First-principles data

| compound | space group | theory | volume per atom [Å³/atom] | experiment |
|---|---|---|---|---|
| trigonal magnesium antimonide | - | vdW-DF2 | 28 | volume = 26.18 Å³/atom (diffraction) |
| Gd4GaSbS9 | Aea2 | RPBE | 24 | volume = 22.16 Å³/atom (293 K, diffraction) |